Computed values

* barium titanium tantalum oxide Ba<sub>2</sub>TiTaO<sub>6</sub> (Fm-3m): r2SCAN (remark: without LO-TO splitting) highest phonon wavenumber at q = 0 (without LO–TO splitting) 733 cm^-1
* cadmium zinc sulfide CdZn<sub>2</sub>S<sub>3</sub> (P3m1), +0.8% biaxial strain in the (11-20) plane: GLLB-SC average electron effective mass 0.19 m0
* TiGe2C3 (P63mc): PBEsol (remark: doubtful: two programs disagree under PBEsol) c-axis lattice thermal conductivity at 300 K 48.16 W/m-K
* silver zinc phosphate (I-4), +1.6% biaxial strain in the (001) plane: r2SCAN frequency of the lowest Γ-point optical mode (negative values denote imaginary frequencies) 74.07 cm^-1, ε<sub>∞</sub> (isotropic average) 2.908, long-wavelength refractive index n<sub>∞</sub> averaged over polarisation directions 1.705, n<sub>e</sub> − n<sub>o</sub> -0.022
* intermetallic IrCoCuAl (F-43m): PBEsol+DMFT largest persistent d-electron local moment in the paramagnet 0.697 Bohr magnetons, maximum equal-time d-shell moment 1.521 Bohr magnetons, quasiparticle mass enhancement 1.739
* intermetallic Mn<sub>4</sub>Pd<sub>3</sub>Pt (P4/mmm): r2SCAN (remark: not the ground state; doubtful) spin polarization near the Fermi level -9.30 %
* mercury bismuth antimonide Hg<sub>4</sub>Bi<sub>7</sub>Sb (P3m1): r2SCAN mean atomic volume 33.3 Å^3/atom
* intermetallic TaAu (Cmme): LAK heat of formation -0.05 eV/atom
* indium titanate (Cmcm): r2SCAN mass density 5.561 g/cm³, average nearest-neighbor distance ⟨d<sub>NN</sub>⟩ 1.980 Å, lattice parameter along the a axis 3.903 Å, unit cell dimension b 10.61 Å, length of lattice vector c 10.31 Å, In-site bond length averaged over the 6 nearest neighbours 2.180 Å; vs measured: In2TiO5 (Pnma): density = 6280 kg/m³
* gallium aluminum nitride Ga<sub>5</sub>AlN<sub>6</sub> (Cmmm), -1% biaxial strain in the (001) plane: MS-B86bl mean atomic volume 9.3 Å^3/atom
* WRu3Si4 (R3): LDA density of states within about 0.2 eV of the Fermi energy 0.571 states/eV per atom
* magnesia (Pm-3n): evGW0@r²SCAN calculated E<sub>g</sub> (direct) 5.621 eV; vs measured: MgO (Fm-3m): band gap = 7.7 eV (approximate)
* tin silicide Sn<sub>3</sub>Si<sub>7</sub> (I-4m2): r2SCAN (remark: without LO-TO splitting) highest phonon wavenumber at q = 0 (without LO–TO splitting) 465 cm^-1
* W<sub>2</sub>GeSi<sub>3</sub> (P4/nmm): PBEsol incompressibility 222 GPa
* zinc bismuth sulfide Zn<sub>2</sub>BiS (R-3m): LDA density of states within about 0.2 eV of the Fermi energy 0.271 states/eV per atom, mean Fermi speed 8.729 10⁵ m/s
* WSSe (R3m), at 6 GPa: GFN1-xTB (tight binding) mean atomic volume 16.3 Å^3/atom
* Nb<sub>2</sub>Ta<sub>2</sub>GeSi (P4mm): HSE06 calculated E<sub>g</sub> 0.00 eV
* BaSrCa<sub>2</sub>Sb<sub>2</sub>O (I4mm), -1.2% biaxial strain in the (001) plane: SevenNet-0 (machine-learned potential) (remark: without LO-TO splitting) highest phonon wavenumber at q = 0 (without LO–TO splitting) 239 cm^-1
* cesium actinium selenide CsAcSe<sub>2</sub> (P6<sub>3</sub>/mmc), +0.8% biaxial strain in the (11-20) plane: PBE0 calculated E<sub>g</sub> 3.98 eV
* 3C-silicon carbide (F-43m), +4.5% biaxial strain in the (111) plane: GFN1-xTB (tight binding) calculated E<sub>g</sub> 1.76 eV; vs measured: unstrained SiC (β (cubic, diamond-type), F-43m): band gap = 2.2 eV
* TeSe<sub>2</sub> (C2): r²SCAN+D3(BJ) mean atomic volume 29.0 Å^3/atom
* Ru2IrNi2Al5 (P4mm): SCAN (remark: doubtful: it includes the strain energy of another functional's geometry) heat of formation -0.90 eV/atom
* intermetallic LaCu<sub>2</sub>Ga<sub>3</sub> (P6/mmm): optB88-vdW mean atomic volume 17.8 Å^3/atom
* MgRhZn (Amm2): HSE06 heat of formation -0.54 eV/atom
* yttrium scandium indium nitride YSc<sub>2</sub>InN<sub>4</sub> (P4mm), +2.25% biaxial strain in the (001) plane: GW (G0W0@r²SCAN) calculated E<sub>g</sub> 1.43 eV
* intermetallic Y<sub>3</sub>PdLi<sub>2</sub> (P4/mmm): HSE06 density of states within about 0.4 eV of the Fermi energy 0.733 states/eV per atom, highest zone-center phonon frequency of the computed cell 337.8 cm^-1
* CF<sub>5</sub>NS<sub>2</sub> (P-1), at 3 GPa: MACE-MPA-0+D3(BJ) (machine-learned potential) frequency of the lowest Γ-point optical mode (negative values denote imaginary frequencies) 58.01 cm^-1
* scandium carbide Sc<sub>3</sub>C<sub>2</sub> (R-3m): r2SCAN (remark: doubtful) unscreened plasma frequency along c 0.200 eV, ρ<sub>0λ</sub> along c 3712 10⁻¹⁶ Ω m²
* PbTiS<sub>2</sub>Se<sub>2</sub> (P3m1): r²SCAN-L (remark: doubtful: it includes the strain energy of another functional's geometry) heat of formation -0.67 eV/atom
* SrCa2In3Bi6 (C2/m): PBEsol mass density 8.451 g/cm³, average nearest-neighbor distance ⟨d<sub>NN</sub>⟩ 3.386 Å, lattice parameter along the a axis 11.79 Å, unit cell dimension b 7.023 Å, length of lattice vector c 8.390 Å, conventional unit-cell parameter β 92.19 degrees
* chalcopyrite zinc silicon nitride: PET-MAD-S 1.6 (machine-learned potential) mean atomic volume 10.2 Å^3/atom
* silver aluminium selenide (P-4m2), +1.5% biaxial strain in the (001) plane, other dimensions held: RS-DDH calculated E<sub>g</sub> 1.66 eV; vs measured: unstrained AgAlSe2 (I-42d): band gap = 2.55 eV